Calculated properties

Formula  Symmetry  System  measured  Method  Volume [Å³/atom]
hexagonal BeCo3ScB  P6/mmm  no spin  -  r²SCAN  10.7
tetragonal ZrO2  I4/mmm  -  ZrO2 (P21/c): volume = 11.74 Å³/atom (diffraction)  GGA-PBE  22.5
tetragonal CaH3N  I41md  -  -  r²SCAN  12.3
MnRuO4  Cmmm  -  -  r²SCAN  9.9
Cs2SiAs2  Ibam  -  volume = 35.06 Å³/atom (diffraction)  HSEsol  34.7
tetragonal BeZrSi  I41md  -  -  r²SCAN  14.6
hexagonal ordered MgTe0.25Se0.75  P63mc  -  -  r2SCANh  27.9
Mn3Hf2N4  Cm  -  -  r²SCAN  12.3
orthorhombic Ag3Cu2LaH2  Cmmm  -  -  r²SCAN  15.0
triclinic BrF2  P1  -  -  r2SCAN+rVV10  17.5
EuPtSi  Pnma  -  -  r²SCAN  19.6
Cr2MoO6  P21212  -  -  r2SCAN+U  10.2
monoclinic NbFeCa2O6  P21/c  -  -  GGA-PBE  11.9
NbMoS2Br2  Imm2  -  -  r2SCAN+rVV10  21.6
monoclinic VBa2O4  P21/c  -  -  r2SCAN+U  17.3
monoclinic Hg2CuAsSe4  Cm  -  -  r2SCAN+rVV10  25.3
rhombohedral SmKS2  R-3m  -  volume = 26.78 Å³/atom (293 K, diffraction)  r2SCAN+rVV10  26.7
rhombohedral W2Cs3I9  R3m  -  -  r2SCAN+rVV10  40.0
orthorhombic CdMn4Li2P4  Pmm2  -  -  r²SCAN  18.6
monoclinic Sr4MgCrO10C2  C2  -  -  r2SCAN+U+rVV10  12.7
triclinic Sc4S6O23  P1  -  -  r²SCAN  15.1
rhombohedral TaInBa2O6  R-3m  -  -  r²SCAN  14.4
tetragonal XeF2  I4/mmm  -  -  r2SCAN+D4  21.0
orthorhombic La3NSe3  Pnma  -  -  r²SCAN  26.9
tetragonal Au2PtMn  I4/mmm  -  -  GGA-PBE  16.5
tetragonal Nb2AuAcO7  P4/mmm  -  -  r²SCAN  16.9
Sc2Pt  I4/mcm  -  Sc2Pt (Pnma): volume = 20.24 Å³/atom (diffraction)  GGA-PBE  20.9
Ta2O4TeI  Cm  -  -  r²SCAN  20.6
zincblende TlSb  -  -  TlSb (Pm-3m): volume = 28.76 Å³/atom (diffraction)  r²SCAN  37.5
Ta4ZnB4  Immm  -  -  GGA-PBE  11.7
monoclinic VNi3S4  C2/m  -  -  r²SCAN  14.5
tetragonal MgDy2Si2  P4/mbm  -  volume = 21.36 Å³/atom (diffraction)  r²SCAN  21.5